Simulation summary

According to DFT (r2SCAN), Ru4Rh5 (I4/mmm) has an atomic volume of 13.6 Å3/atom.
At the DFT (r2SCAN) level, Ti3Cu4Zn2 (Cccm) shows an atomic volume of 13.4 Å3/atom.
At the DFT (r2SCAN) level, PrAlSi2 (P-3m1) shows an atomic volume of 21.2 Å3/atom.
According to DFT (r2SCAN), tetragonal Cu2La5Pt (I4/mcm) has an atomic volume of 27.5 Å3/atom.
At the r2SCAN+rVV10 level, rhombohedral GeHo2I2 (R-3m) shows an atomic volume of 31.7 Å3/atom.
At the DFT (r2SCAN) level, orthorhombic Fe5Mn3 (Cmmm) shows an atomic volume of 12.3 Å3/atom.
At the r2SCAN+rVV10 level, Tl2NbBr4Cl2 (C2/m) shows an atomic volume of 29.1 Å3/atom.
At the r2SCAN+rVV10 level, monoclinic CaK2S4U (P2/m) shows an atomic volume of 26.3 Å3/atom.
According to r2SCAN+rVV10, NiCo2Se6 (C2/m) has an atomic volume of 18.9 Å3/atom.
At the r2SCAN+U level, tetragonal MoO6Ta2 (P4_2/mnm) shows an atomic volume of 11.9 Å3/atom.
According to DFT (r2SCAN), monoclinic CdF4Na (P2_1/c) has an atomic volume of 14.7 Å3/atom.
At the DFT (r2SCAN) level, Pd2OF3 (Pm) shows an atomic volume of 12.9 Å3/atom.
According to DFT (r2SCAN), orthorhombic Nd3O7Ta (C222_1) has an atomic volume of 14.7 Å3/atom. When it is measured, the volume is 14.38 Å³/atom (298 K, diffraction).
According to DFT (r2SCAN), CaLaMg2 (P4/mmm) has an atomic volume of 31.6 Å3/atom.
According to r2SCAN+U, monoclinic CrLi2Mn2O6 (P2_1) has an atomic volume of 9.9 Å3/atom.
According to DFT (r2SCAN), trigonal Ca2GdO3 (P-3m1) has an atomic volume of 14.0 Å3/atom.
According to DFT (r2SCAN), tetragonal AlCaRhSi2 (I-4m2) has an atomic volume of 16.9 Å3/atom.
At the DFT (r2SCAN) level, orthorhombic AgLaZn2 (Cmcm) shows an atomic volume of 20.9 Å3/atom.
According to r2SCAN+U, monoclinic F2MnO4PRa (P2_1/c) has an atomic volume of 13.7 Å3/atom.
According to r2SCAN+rVV10, rhombohedral As3Ba8I4Rh (R-3m) has an atomic volume of 40.1 Å3/atom.
At the DFT (r2SCAN) level, tetragonal Ba4SbSn (I4_1/amd) shows an atomic volume of 48.2 Å3/atom.
According to r2SCAN+rVV10, TiV2Se6 (C2/m) has an atomic volume of 21.5 Å3/atom.
At the r2SCAN+rVV10 level, C12H16N2O4S2 (P21) shows an atomic volume of 9.6 Å3/atom.
At the r2SCAN+rVV10 level, SrBiSb (Cmcm) shows an atomic volume of 32.2 Å3/atom.